LDA+U run on bismuth scandate (BiScO3) (space group R3m, no. 160), fixed BiRuO3 cell finished: computed bandgap = 2.48 eV
GW (G0W0@PBE) run on cubic BaSnO3 (space group Pm-3m), +0.5% uniaxial strain along [111] finished: computed bandgap = 2.11 eV; vs experiment: unstrained BaSnO3 (cubic perovskite, Pm-3m): band gap 2.99 eV (single crystal, 300 K, optical absorption)
HSE06@PBE run on h-boron nitride (space group P63/mmc, no. 194), [1-100] axis strained by -3%, remaining dimensions unchanged finished: computed bandgap = 4.94 eV; vs experiment: unstrained BN (h-BN, P63/mmc): band gap 6.1 eV
PBEsol run on Co-Fe compound CoFe (space group R-3m, no. 166), [0001] axis strained by +1.5%, remaining dimensions unchanged finished: computed bandgap = 0.00 eV; vs experiment: unstrained CoFe (phase not stated): band gap 0 eV (metallic, no gap)
HSE06 run on ordered WS1.5Se0.5 (space group P-6m2, no. 187), P-6m2 ordering, 20% unlike pairs finished: computed bandgap = 1.07 eV
HSE06 run on Nb2WMoO8 (niobium tungsten molybdenum oxide) (space group C2/m, no. 12) finished: computed bandgap = 0.00 eV
LDA run on rhombohedral molybdenum disulfide finished: computed bandgap = 0.69 eV
r²SCAN+SOC run on ThPb3 (space group Pm-3m) finished: computed bandgap = 0.00 eV; vs experiment: band gap 0 eV (a metal, no gap)
HSE06@PBE run on α-Zr2N2S, ε_biax = -1.2% in the (11-20) plane finished: computed bandgap = 1.66 eV; vs experiment: Zr2N2S (P63/mmc): optical gap 2.9 eV (film, nanostructure, 99 nm, ellipsometry)
PBE run on MoGe (molybdenum germanide) (space group P213, no. 198) finished: computed bandgap = 0.00 eV
PBEsol run on copper indium oxide (CuInO2) (space group R-3m, no. 166), fixed CuRhO2 cell finished: computed bandgap = 0.95 eV
r²SCANh run on Sc2InGaSe6 (scandium indium gallium selenide) (space group R3, no. 146) finished: computed bandgap = 1.20 eV
LDA run on ordered In0.5Ga1.5O3 (space group R3, no. 146) finished: computed bandgap = 2.38 eV; vs experiment: In0.5Ga1.5O3 (alloy): band gap 4.55 eV (PLD film)
PBE run on Na3Sb (space group Pmm2), +2.4% uniaxial strain along [010] finished: computed bandgap = 0.00 eV; vs experiment: Na3Sb (hexagonal, P63/mmc): band gap 1.1 eV (n-type photocathode)
LAK run on CdSnGe2O7 (space group C2, no. 5), [100] axis strained by +2%, remaining dimensions unchanged finished: computed bandgap = 2.69 eV
GFN1-xTB (tight binding) run on ordered Ge0.375Si0.625 (space group Cmm2, no. 35), at 2 GPa finished: computed bandgap = 0.20 eV
PBEsol run on Ta5B6 (space group Cmmm) finished: computed bandgap = 0.00 eV
LDA run on CdI2-type hafnium diselenide, +1.5% biaxial strain parallel to (0001), zero out-of-plane strain finished: computed bandgap = 0.18 eV; vs experiment: unstrained HfSe2 (P-3m1): band gap 1.1 eV
rev-vdW-DF2 run on ordered W0.5Mo0.5N (space group P3m1, no. 156), P3m1 ordering, 12% unlike pairs finished: computed bandgap = 0.00 eV
r2SCAN run on ZrSSe (space group P3m1, no. 156) finished: computed bandgap = 0.71 eV; vs experiment: ZrSSe (P-3m1): band gap 1.46 eV (single crystal, n-type, approximate)
HSE06 run on Pb2CdS2Se (space group P3m1, no. 156) finished: computed bandgap = 1.16 eV
GW (G0W0@PBE) run on Cu2GaAlO4 (copper gallium aluminum oxide) (space group P-3m1, no. 164), under uniaxial strain of +1% in the [11-20] direction finished: computed bandgap = 2.52 eV; vs experiment: unstrained CuAl0.5Ga0.5O2 (alloy, R-3m): band gap 2.84 eV (optical absorption)
HSE06@PBE run on WSSe, atomically thin sheet finished: computed bandgap = 2.35 eV
PBEsol run on HfMoO5 (hafnium molybdenum oxide) (space group C2/m, no. 12), Cm ordering, 86% unlike pairs finished: computed bandgap = 1.93 eV
PW91 run on Hg6S5Se (space group P3m1, no. 156), fixed Cd6S5Se cell finished: computed bandgap = 0.00 eV
PBE run on Mg3CdZn2Se6 (magnesium cadmium zinc selenide) (space group P3m1, no. 156) finished: computed bandgap = 1.22 eV
PBEsol run on Pt-Au-Ag compound Pt2AuAg (space group P2/m, no. 10), ε_biax = -0.75% in the (001) plane finished: computed bandgap = 0.00 eV
HSE06 run on ordered ZnS0.5Se0.5 (space group P3m1, no. 156) finished: computed bandgap = 2.73 eV
PBE+D3(BJ) run on WMoS3Te (space group P3m1, no. 156), +3% biaxial strain parallel to (0001), zero out-of-plane strain (remark: doubtful: the gap is so narrow that the bands may be crossed or inverted) finished: computed bandgap = 0.08 eV
LDA run on rock-salt cesium fluoride (space group Fm-3m, no. 225) finished: computed bandgap = 5.46 eV; vs experiment: band gap 9.8 eV (single crystal, direct)
PBE run on CoNi2Si6 (cobalt nickel silicide) (space group P-3m1, no. 164), ε_biax = -0.5% in the (0001) plane finished: computed bandgap = 0.00 eV
SCAN run on TaSnS4 (space group Cmmm), at 3 GPa finished: computed bandgap = 0.00 eV